Crystal	Symmetry	Case	Functional	Remark	Result	experimental value
rock-salt RbBr	Fm-3m	(110) surface, 12.4 Å film	DFT-LDA	doubtful: it includes the strain energy of another functional's geometry	surface energy 0.26 J m⁻²	-
trigonal In2AlP2As	P3m1, #156	-	GGA-PBEsol	-	bulk modulus B 69 GPa	-
simple cubic Ge (111) surface	-	t_film = 9.2 Å	WC	-	D(E) averaged from about 0.2 eV below to about 0.2 eV above E_F 0.693 states/eV per atom	-
monoclinic GeP	C2/m, #12	atomically thin sheet, 1L nanosheet	rev-vdW-DF2	-	cleavage energy E_cl 0.40 J m⁻²	-
cubic Cu2O (111) surface	Pn-3m, #224	t_film = 9.8 Å	GGA-PBE	doubtful: it includes the strain energy of another functional's geometry	surface energy 0.71 J m⁻²	-
HfFeGe	P-62m	(10-10) surface, 11.2 Å film	GGA-PBEsol	-	surface energy 2.52 J m⁻²	-
trigonal YSc2N3 (10-10) surface	P-3m1, #164	t_film = 8.5 Å	GGA-PBEsol	-	surface energy 3.14 J m⁻²	-
M'-type YTaO4	-	V_O^0 defect (4-fold site), 24-atom host supercell, chemical potentials taken from the elemental phases	GGA-PBE	-	ΔE_f 5.85 eV	-
In	-	slab model of the (001) surface, approximately 7 Å thick, with Sn on the outermost In sites	GGA-PBEsol	doubtful	electron work function 3.91 eV	-
trigonal InGa2SbAs2	P3m1, #156	-	GGA-PBE	-	atomic volume 27.8 Å³/atom	-
InGaS2	R3m	sheet, 1 layer	r2SCAN+rVV10	doubtful: it includes the strain energy of another functional's geometry	formation energy per atom -0.69 eV atom⁻¹	-
tetragonal ordered Si0.5Ge0.25Sn0.25	P-4m2, #115	Mg_Sn defect, biaxial ε_∥ = +2% on (001), 25% Mg	GGA-PBEsol	-	unit cell dimension a 4.156 Å; unit cell dimension c 5.741 Å; average distance from the impurity site to the 4 nearest atoms 2.590 Å; relative change in volume per atom 0.814 %	-
orthorhombic TiNbAl6	Cmmm, #65	-	AM05	doubtful: it includes the strain energy of another functional's geometry	formation energy per atom -0.42 eV atom⁻¹	-
rhombohedral ordered Sn0.25Si0.75	R-3m, #166	Al_Sn defect, 1 of 8 replaced	r2SCAN+SOC	-	D(E) averaged from about 0.4 eV below to about 0.4 eV above E_F 0.083 states/eV per atom	-
hexagonal MoRu (11-20) surface	P-6m2, #187	t_film = 5.5 Å	BLYP	-	calculated bandgap energy 0.00 eV	bulk Mo0.5Ru0.5 (alloy): band gap = 0 eV (a metal, no gap)
Hf2VCN2	Imm2	(010) surface, 6.6 Å film	GGA-PBEsol	-	magnetic moment per atom 0.07 μB/atom	-
rhombohedral KBe2BO3F2	R32, #155	N_O defect, 1 of 12 replaced	GGA-PBEsol	-	calculated largest spacing between adjacent energy levels near the Fermi level 4.162 eV; calculated gap between the highest occupied and lowest unoccupied levels 1.470 eV	undoped KBe2BO3F2 (R32): optical gap = 8.45 eV (UV absorption edge)
carobbiite (KF)	-	(110) surface plane, t_film = 3.8 Å	GGA-PBEsol	-	surface energy 0.37 J m⁻²	-
1T-PtSe2	P-3m1, #164	P_Se defect, 1 of 18 replaced	DFT-LDA	doubtful: it includes the strain energy of another functional's geometry	substitutional energy 0.18 eV	-
SnGe	Pmma	(001) surface, 12.3 Å film, hydrogen-capped	r2SCAN+SOC	-	VBM depth below vacuum 4.50 eV	-
WMo2Re2S10	Cm	-	PBE+D3(BJ)	-	mean spacing of neighbouring layers 5.990 Å	-
trigonal SnGe5	P3m1, #156	-	GGA-PBEsol	-	D(E) averaged from about 0.4 eV below to about 0.4 eV above E_F 0.092 states/eV per atom	-
orthorhombic TiTaC (110) surface	Imma, #74	t_film = 6.5 Å	PET-OMAD-S (machine-learned potential)	-	surface energy 2.33 J m⁻²	-
monoclinic CuAl7	C2/m, #12	-	vdW-DF-cx	-	D(E) averaged from about 0.4 eV below to about 0.4 eV above E_F 0.370 states/eV per atom	-
hexagonal graphite (C)	-	atomically thin sheet, 4 monolayers	DFT-LDA	doubtful	electron work function 4.60 eV	C (graphene, P63/mmc): work function = 4.6 eV (monolayer)
MoReS4	Pmma	sheet, 2 layers	PBE+D3(BJ)	-	D(E) averaged from about 0.2 eV below to about 0.2 eV above E_F 0.471 states/eV per atom	-
Ti2CN	P4/mmm	neutral N-on-C antisite, 32-atom cell	DFT-LDA	-	D(E) averaged from about 0.4 eV below to about 0.4 eV above E_F 0.326 states/eV per atom	-
MgCdSSe	R3m	P substituting for S, 1 in 7	PET-OMat-S (machine-learned potential)	-	substitutional energy 2.12 eV	-
orthorhombic MoMn (010) surface	Cmmm, #65	t_film = 16.9 Å	GGA-PBEsol	doubtful	electron work function 4.69 eV	-
orthorhombic As2O3	Fdd2, #43	atomically thin sheet, 3 monolayers	HSE06@PBE	-	EA 1.85 eV	-
orthorhombic FePd3 (110) surface	Pmmm, #47	t_film = 4.5 Å	GGA-PBE	-	electron work function 4.98 eV	-
monoclinic ordered Ta0.75Nb0.25N	C2, #5	-	RPBE	-	m_h* (harmonic average over directions) 0.178 mₑ; excess enthalpy over a mechanical mixture of I41md NbN and I41md TaN -2.988 meV/atom	-